Computed values

TaNbCo4 (F-43m), +1% uniaxial strain along [001] | GGA-PBEsol | ρ_calc: 11.45 g/cc | mean nearest-neighbor separation: 2.479 Å | minimum first-shell distance around Nb: 2.753 Å | longest Nb–X distance (X = first-shell neighbor): 2.884 Å | average Poisson strain: -0.310 %
MgSnSe2 (Pmn21) | GGA-PBEsol (remark: doubtful: the cell's symmetry or starting geometry may have kept it from a lower structure) | ρ_calc: 4.374 g/cc | mean nearest-neighbor separation: 2.681 Å | lattice parameter a: 4.507 Å | length of lattice vector b: 8.655 Å | c-axis lattice parameter: 5.858 Å | average Sn-site bond length (4 nearest neighbors): 2.909 Å
GaAlSb2 (P-4m2) | GGA-PBE | ρ_calc: 4.687 g/cc | mean nearest-neighbor separation: 2.695 Å | lattice parameter a: 4.404 Å | c-axis lattice parameter: 6.215 Å | average Sb-site bond length (4 nearest neighbors): 2.695 Å
SrCdP (P-6m2) | GGA-PBE | ρ_calc: 4.915 g/cc | mean nearest-neighbor separation: 2.865 Å | lattice parameter a: 4.478 Å | c-axis lattice parameter: 4.494 Å | average Cd-site bond length (3 nearest neighbors): 2.585 Å
TiNbN2 (I41/amd) | r²SCAN | ρ_calc: 6.896 g/cc | mean nearest-neighbor separation: 2.131 Å | lattice parameter a: 4.333 Å | c-axis lattice parameter: 8.659 Å | minimum Nb–neighbor distance d_min: 2.167 Å
β-Pb3P2O8 | GGA-PBEsol | ρ_calc: 7.768 g/cc | mean nearest-neighbor separation: 1.755 Å | lattice parameter a: 5.458 Å | c-axis lattice parameter: 20.17 Å | average distance from the Pb site to the atoms in its nearest-neighbour shell: 2.717 Å [measured: Pb3P2O8 (C2/c): density 7.45 g/cm³]
ScBAl2N4 (P-42m) | GGA-PBEsol | ρ_calc: 3.422 g/cc | mean nearest-neighbor separation: 1.768 Å | lattice parameter a: 4.393 Å | c-axis lattice parameter: 4.168 Å | average B-site bond length (4 nearest neighbors): 1.657 Å
CsCl-type RuSi (Pm-3m) | GGA-PBEsol | ρ_calc: 8.698 g/cc | mean nearest-neighbor separation: 2.521 Å | lattice parameter a: 2.911 Å | average Ru-site bond length (8 nearest neighbors): 2.521 Å [measured: density 8.5 g/cm³ (β, B2), a = 2.913 Å (powder)]
SnSi7 (P-43m) | GGA-PBE | ρ_calc: 2.963 g/cc | mean nearest-neighbor separation: 2.413 Å | lattice parameter a: 5.611 Å | average Sn-site bond length (4 nearest neighbors): 2.546 Å
rhombohedral lanthanum manganese oxide, spins alternating (0001) planes | GGA-PBEsol | ρ_calc: 6.933 g/cc | mean nearest-neighbor separation: 2.017 Å [measured: LaMnO3 (trigonal R-3c): density 6.785 g/cm³ (polycrystal, XRD Rietveld)]
K2AgNbS4 (Fddd) | r²SCAN | ρ_calc: 3.027 g/cc | mean nearest-neighbor separation: 2.589 Å | lattice parameter a: 5.917 Å | length of lattice vector b: 13.29 Å | c-axis lattice parameter: 22.73 Å | average Nb-site bond length (4 nearest neighbors): 2.292 Å [measured: a = 5.913, b = 13.201, c = 22.645 Å (diffraction, on the paper's own axes)]
dhcp palladium (P63/mmc) | r²SCAN | ρ_calc: 11.77 g/cc | mean nearest-neighbor separation: 2.757 Å | lattice parameter a: 2.757 Å | c-axis lattice parameter: 9.122 Å | minimum Pd–neighbor distance d_min: 2.757 Å [measured: Pd (Fm-3m): density 12 g/cm³ (near STP)]
HfGeS3Se (P3m1) | PBE+D3(BJ) | ρ_calc: 5.565 g/cc | mean nearest-neighbor separation: 2.507 Å | lattice parameter a: 3.538 Å | c-axis lattice parameter: 11.74 Å | average Hf-site bond length (6 nearest neighbors): 2.583 Å
Al2PSb (R3m) | GGA-PBEsol | ρ_calc: 3.502 g/cc | mean nearest-neighbor separation: 2.446 Å | lattice parameter a: 4.099 Å | c-axis lattice parameter: 20.20 Å | average Al-site bond length (4 nearest neighbors): 2.520 Å
Sn2CGe (P-6m2) | rev-vdW-DF2 | ρ_calc: 5.688 g/cc | mean nearest-neighbor separation: 2.461 Å | lattice parameter a: 4.263 Å | c-axis lattice parameter: 5.974 Å | average Sn-site bond length (3 nearest neighbors): 2.461 Å
zinc blende SnGe | GGA-PBEsol | ρ_calc: 5.574 g/cc | mean nearest-neighbor separation: 2.645 Å | lattice parameter a: 6.109 Å | average Sn-site bond length (4 nearest neighbors): 2.645 Å
dicobalt silicide (P63/mmc) | GGA-PBEsol | ρ_calc: 7.862 g/cc | mean nearest-neighbor separation: 2.283 Å | lattice parameter a: 3.843 Å | c-axis lattice parameter: 4.821 Å | average distance from the Co site to the atoms in its nearest-neighbour shell: 2.470 Å [measured: Co2Si (Pnma): density 7.28 g/cm³ (273 K)]
B2 MnNi (Pm-3m) | GGA-PBE (remark: not the ground state) | ρ_calc: 7.756 g/cc | mean nearest-neighbor separation: 2.509 Å | lattice parameter a: 2.898 Å | average Ni-site bond length (8 nearest neighbors): 2.509 Å [measured: a = 2.97 Å (β, cubic, powder, precipitate isolated from aged Fe-Ni-Mn martensite, X-ray diffraction)]
Ga2AlSb3 (P63mc) | GGA-PBE | ρ_calc: 4.888 g/cc | mean nearest-neighbor separation: 2.691 Å | lattice parameter a: 4.386 Å | c-axis lattice parameter: 21.69 Å | average Sb-site bond length (4 nearest neighbors): 2.694 Å
lithium indate (P63/mmc) | DFT-LDA | ρ_calc: 4.872 g/cc | mean nearest-neighbor separation: 1.859 Å | lattice parameter a: 3.258 Å | c-axis lattice parameter: 11.40 Å | average In-site bond length (6 nearest neighbors): 2.178 Å
In2GaAs3 (Cmc21) | GGA-PBE | ρ_calc: 5.269 g/cc | mean nearest-neighbor separation: 2.553 Å | lattice parameter a: 12.78 Å | length of lattice vector b: 7.383 Å | c-axis lattice parameter: 7.002 Å | average As-site bond length (4 nearest neighbors): 2.618 Å
Ta4GeC3 (P-43m) | DFT-LDA | ρ_calc: 11.09 g/cc | mean nearest-neighbor separation: 2.128 Å | lattice parameter a: 4.995 Å | average Ta-site bond length (4 nearest neighbors): 2.182 Å
V2TaNbSe8 (C2/m) | DFT-LDA | ρ_calc: 7.206 g/cc | mean nearest-neighbor separation: 2.449 Å | lattice parameter a: 11.08 Å | length of lattice vector b: 6.631 Å | c-axis lattice parameter: 6.320 Å | conventional unit-cell parameter β: 90.42 °
Mg2HfPbO6 (Amm2) | DFT-LDA | ρ_calc: 6.216 g/cc | mean nearest-neighbor separation: 1.962 Å | lattice parameter a: 7.696 Å | length of lattice vector b: 5.754 Å | c-axis lattice parameter: 6.397 Å | average Mg-site bond length (5 nearest neighbors): 2.215 Å